Calculated properties

rhombohedral WTi3Pb3O12 [R3] | CHGNet 0.3.0 (machine-learned potential) | bulk modulus: 36 GPa
cubic ordered Si0.5Sn0.5 [Fm-3m] | WC | density of states within about 0.2 eV of the Fermi level: 0.531 states/eV per atom | mean Fermi velocity: 12.98 10⁵ m/s
rhombohedral La2NP [R-3m] | DFT-PBEsol (remark: doubtful: it includes the strain energy of another functional's geometry) | formation energy: -1.37 eV per atom
monoclinic SnBr4 [P21/c], under 6 GPa pressure | PET-OMAD-S+D3(BJ) (machine-learned potential) | volume: 25.4 Å³ per atom [observed: SnBr4 (P21/c) at ambient pressure: volume = 38.96 Å³/atom (diffraction)]
hexagonal AlB3N4 [P-6m2], under 8 GPa pressure | r²SCAN+D3(BJ) | calculated band gap: 3.92 eV
TaC [P3m1], at 4 GPa | rev-vdW-DF2 | density of states within about 0.4 eV of the Fermi level: 0.400 states/eV per atom
trigonal GaBaGeH [P3m1] | DFT (r2SCAN) | calculated smallest direct gap: 0.511 eV
rock-salt AgBr [Fm-3m] | GFN1-xTB (tight binding) | volume: 25.1 Å³ per atom [observed: volume = 24.07 Å³/atom (diffraction)]
orthorhombic Al11NiTa4 [C222] | DFT-PBE | density of states within about 0.4 eV of the Fermi level: 0.372 states/eV per atom
orthorhombic Mn2Lu3Si3 [Cmcm] | DFT-PBE | volume: 18.1 Å³ per atom
orthorhombic ordered Hf0.5Ti0.5Si2 [F222] | PET-OMat-S (machine-learned potential) | volume: 15.3 Å³ per atom
trigonal Sn2GeTe3 [P-3m1], applied [1-100]–[0001] shear of +3.6% | DFT-PBEsol | energy relative to the unstrained cell: 6.783 meV/atom | shear stress: 2.053 GPa